First-principles data

When Pd3Bi2S2 (C2/m) is calculated with DFT-r2SCAN, the energy of formation is -0.4 eV per atom. When triclinic IrSn₁₁Sr₄O₁₆ (P1, No. 1) is calculated with DFT-r2SCAN, the energy of formation is -1.7 eV per atom. We ran DFT-r2SCAN on trigonal Ta₄Ca₅O₁₅ (P3̄c1, No. 165) and found that its energy of formation is -3.3 eV per atom. We ran DFT-PBEsol on monoclinic Co₃USi₂ (C2/m, No. 12) and found that its energy of formation is -0.6 eV per atom. When orthorhombic CdHg₂SeS₂ (Cmc2₁, No. 36) is calculated with DFT-r2SCAN, the energy of formation is -0.4 eV per atom. When tetragonal Be₂SrN₂ (I4/mcm, No. 140) is calculated with r2SCAN+rVV10, the energy of formation is -1.3 eV per atom. When tetragonal Pd₂BaGeAs (I4mm, No. 107) is calculated with DFT-r2SCAN, the energy of formation is -0.8 eV per atom. We ran DFT-r2SCAN on AgBe16Sn15As32 (P-4) and found that its energy of formation is -0.2 eV per atom. We ran DFT-r2SCAN on orthorhombic Al₅Co₆Fe (Cmmm, No. 65) and found that its energy of formation is -0.5 eV per atom. When rhombohedral Ga₂Sr₃O₆ (R3, No. 146) is calculated with DFT-r2SCAN, the energy of formation is -2.6 eV per atom. When orthorhombic HgCu₂S₃ (Imm2, No. 44) is calculated with DFT-r2SCAN, the energy of formation is -0.2 eV per atom. We ran r2SCAN+rVV10 on GaHf3N2 (P63/mmc) and found that its energy of formation is -1.5 eV per atom. We ran r2SCAN+rVV10 on hexagonal RhNd₂Si₃ (P6/mmm, No. 191) and found that its energy of formation is -1.0 eV per atom. We ran DFT-r2SCAN on Tc3NiP4 (Pm) and found that its energy of formation is -0.6 eV per atom. We ran r2SCAN+rVV10 on tetragonal ZnAg₂SiTe₄ (I4̄, No. 82) and found that its energy of formation is -0.2 eV per atom. When tetragonal Al₂CuAgTe₄ (I4̄, No. 82) is calculated with r2SCAN+rVV10, the energy of formation is -0.4 eV per atom. We ran DFT-r2SCAN on Zr4Co4Si7 (I4/mmm) and found that its energy of formation is -0.8 eV per atom. We ran DFT-r2SCAN on zinc-blende tin monocarbide and found that its energy of formation is 0.8 eV per atom. When monoclinic Zr₂HfO (C2/c, No. 15) is calculated with DFT-r2SCAN, the energy of formation is -1.5 eV per atom. When Ta7S12 (C2/m) is calculated with r2SCAN+rVV10, the energy of formation is -1.2 eV per atom. When Ca5CdO6 (C2/m) is calculated with DFT-r2SCAN, the energy of formation is -2.9 eV per atom. We ran DFT-r2SCAN on IrFeCa₂O₆ double perovskite and found that its energy of formation is -2.1 eV per atom. When Sc7Si2Te2 (Imm2) is calculated with r2SCAN+rVV10, the energy of formation is -0.9 eV per atom. When TbPdSb2 (P4/nmm) is calculated with DFT-r2SCAN, the energy of formation is -0.9 eV per atom. We ran r2SCAN+rVV10 on orthorhombic Ho₂TeSe₂ (Fddd, No. 70) and found that its energy of formation is -2.0 eV per atom. When cubic Ru₃ThC (Pm3̄m, No. 221) is calculated with r2SCAN+rVV10, the energy of formation is -0.3 eV per atom. We ran DFT-PBEsol on hexagonal AlTiHf (P6₃/mmc, No. 194) and found that its energy of formation is -0.2 eV per atom. When tetragonal Ti₄MgN₅ (I4/m, No. 87) is calculated with DFT-r2SCAN, the energy of formation is -1.8 eV per atom. When HfCrB4 (Cmmm) is calculated with DFT-r2SCAN, the energy of formation is -0.7 eV per atom. We ran DFT-HSE06 on rhombohedral VTiO₃ (R3c, No. 161) and found that its energy of formation is -3.0 eV per atom. We ran r2SCAN+rVV10 on orthorhombic SbN (antimony mononitride) (Pnma, No. 62) (NM calculation) and found that its energy of formation is 0.3 eV per atom. We ran r2SCAN+rVV10 on orthorhombic dicalcium silicide (Pnma, No. 62) and found that its energy of formation is -0.6 eV per atom. Measurements on Ca2Si (Pnma) find a formation enthalpy of -168 kJ/mol (powder, 298 K, Knudsen effusion mass spectrometry and microbalance).